Simulation summary

hexagonal N3Ta2V (space group P-6), niobium dopant on a tantalum site (Nb_{Ta}) (6-fold site), biaxial ε∥ = -2.25% on (0001), 16.7% Nb
functional: LDA
remark: doubtful
electronic density of states near the Fermi level (within about 0.4 eV): 0.194 states/eV per atom

monoclinic InN6Sc5 (space group C2/m), (100) face, 9.6 Å slab
functional: r2SCAN
conduction band minimum below the vacuum level: 2.62 eV

hexagonal CSTl2V (space group P-6m2), lead dopant on a thallium site (Pb_{Tl}), 12.5% Pb substitution
functional: PBE
a: 3.519 Å
c lattice constant: 9.604 Å
⟨d⟩ from the doped site to its 4 NNs: 2.753 Å
change in average atomic volume: 0.684 %

ScHO2 (space group Cmc21), sheet, 2 layers
functional: optB88-vdW
conduction band minimum below the vacuum level: 1.10 eV

monoclinic AlGa3N4 (space group Pm), neutral vacancy on the nitrogen sublattice (VN) (site 3 of 4), 32-atom simulation cell, with respect to the elemental phases
functional: PBE+D3
remark: doubtful: it includes the strain energy of another functional's geometry
E_form: 4.29 eV

NbWSe4 (space group P-6m2), neutral Nb-on-W antisite, 24-atom cell, from the pure elements
functional: PET-OMat-S (machine-learned potential)
remark: doubtful: it includes the strain energy of another functional's geometry
E_form: -1.07 eV

trigonal CdS2Zn (space group P3m1), (11-20) face, 7.9 Å slab
functional: LDA
conduction band minimum below the vacuum level: 4.31 eV

rock-salt PbSe (space group Fm-3m), (001) surface, 9.4 Å film
functional: PBE
ionization potential (IP): 4.53 eV

monoclinic O2Zr
functional: rigid-ion Morse (force field)
volume per atom: 11.8 A^3/atom
experiment: volume = 11.74 Å³/atom (diffraction)

alpha-O5V2 (space group Pmmn), free-standing 2D crystal, 2-layer slab
functional: HSE06
theoretical Eg (direct): 3.657 eV
experiment: bulk O5V2 (Pmmn): smallest direct gap = 2.3 eV (powder, diffuse reflectance)

tetragonal AlCu2Mo (space group P4/mmm), (110) face, 7.9 Å slab
functional: LDA
WF: 4.74 eV

rhombohedral Ga2NP (space group R3m), (11-20) face, 7.0 Å slab
functional: PBE+D3(BJ)
conduction band minimum below the vacuum level: 4.24 eV

cubic Pt3V (space group Pm-3m), (111) face, 8.9 Å slab
functional: BLYP
electronic density of states near the Fermi level (within about 0.2 eV): 1.183 states/eV per atom
spin polarization near the Fermi level: 59.73 %
highest spin moment of any atom: 1.430 μB

TaNb2W3C5 (space group Cm)
functional: LDA
remark: doubtful: it includes the strain energy of another functional's geometry
mixing energy relative to Nb3W3C5 and Ta3W3C5 in the Cm structure: -4.386 meV atom⁻¹

orthorhombic O6Pb2TiZr (space group Pmm2)
functional: PBE
a: 4.022 Å
unit-cell parameter b: 7.965 Å
c lattice constant: 4.501 Å

monoclinic BaCu2O6Sr3 (space group C2)
functional: MACE-MPA-0 (machine-learned potential)
isotropic shear modulus μ (Hill approximation): 50.74 GPa
VRH Young's modulus: 128.8 GPa
isotropic Poisson ratio (VRH): 0.269